| formula | space group | system | lab value | theory | remark | result |
|---|---|---|---|---|---|---|
| PbSnSTe | P2/m | - | - | GAM | - | E_f -0.27 eV per atom |
| BaNiBr₆ | R3̄m | - | - | hybrid DFT (HSE06) | - | elastic stiffness coefficient c44 8.94 GPa; Poisson's ratio from the Hill-averaged bulk and shear moduli 0.276; longitudinal acoustic velocity (polycrystalline average) 1.966 km s⁻¹; transverse acoustic velocity vT in polycrystalline form 1.094 km s⁻¹; Debye temperature derived from elastic moduli 115.0 K |
| Co2HfGa | P4/mmm | +3% biaxial strain in the (001) plane, other dimensions held | - | DFT (PBEsol) | - | near-Fermi-level density of states (DOS, window half-width ≈ 0.2 eV) 0.939 states/eV per atom; average vF 2.384 10⁵ m/s; energy relative to the unstrained structure 28.18 meV atom⁻¹; ⟨σ∥⟩ (tension positive) 10.42 GPa |
| FePtNi | I4mm | +2.4% biaxial strain in (110), no Poisson relaxation | - | AM05 | - | net magnetization 1.29 μ_B/atom |
| Ca₂VNi₂ | C2/m | - | - | DFT (r2SCAN) | - | net magnetization 0.00 μ_B/atom |
| SnS₂ | Fd3̄m | - | SnS2 (P-3m1): highest zone-centre phonon 339 cm⁻¹ (single crystal, room-temperature far-infrared reflectivity) | DFT (PBEsol) | without LO-TO splitting | highest optical phonon frequency at Γ 315 cm-1 |
| NbNi5 | P-62m | - | - | vdW-DF-cx | - | near-Fermi-level density of states (DOS, window half-width ≈ 0.2 eV) 0.841 states/eV per atom |
| SrSb₂SnO₆ | R3 | - | - | DFT (PBEsol) | without LO-TO splitting | highest optical phonon frequency at Γ 652 cm-1 |
| GeO₂ | Ima2 | - | GeO2 (rutile, P42/mnm): highest zone-centre phonon 870 cm⁻¹ (single crystal, nonpolarized backscattering Raman) | DFT (PBEsol) | without LO-TO splitting | highest optical phonon frequency at Γ 960 cm-1 |
| Ga5AlP4Bi2 | Pmm2 | - | - | hybrid DFT (HSE06) | - | theoretical minimum direct band gap 0.386 eV |
| LaZrSbO₆ | P312 | - | - | DFT-LDA | doubtful | hole effective mass mh* harmonically averaged over directions 1.967 m₀ |
| ZrAl₂ | P6/mmm | -4.5% uniaxial deformation along [11̄00], cell otherwise fixed | - | PET-MAD-S 1.6 (machine-learned potential) | without LO-TO splitting | highest optical phonon frequency at Γ 460 cm-1 |